DFT results

Q: What does r²SCAN give for Zr4SiN2 (space group Cmcm)?
A: The electrical resistivity at 300 K is 68 uOhm cm.

Q: What does PBEsol+SOC give for BaPdSn3 (space group I4mm)?
A: The electrical resistivity at 300 K is 20 uOhm cm.

Task: estimate the r²SCAN result for Y3PdZn3Si2 (space group P-62m).
Answer: electrical resistivity at 300 K 66 uOhm cm

Q: What does r²SCAN give for La2Ni2In (space group P4/mbm)?
A: The electrical resistivity at 300 K is 67 uOhm cm.
In experiments on La2Ni2In (P4/mbm), the resistivity is 63 μΩ cm (tetragonal Mo2FeB2 type, single crystal, along c, 300 K, electrical transport).

Q: What does r²SCAN give for Zr2NiAsP (space group P6_3/mmc)?
A: The electrical resistivity at 300 K is 43 uOhm cm.

Task: estimate the r²SCAN result for BiNiSe (space group P2_13).
Answer: electrical resistivity at 300 K 40 uOhm cm

Q: What does r²SCAN give for SrNi3Ge2 (space group P63/mmc)?
A: The electrical resistivity at 300 K is 13 uOhm cm.

Q: What does r²SCAN give for gamma-CuTi-type TiAg?
A: The electrical resistivity at 300 K is 10 uOhm cm.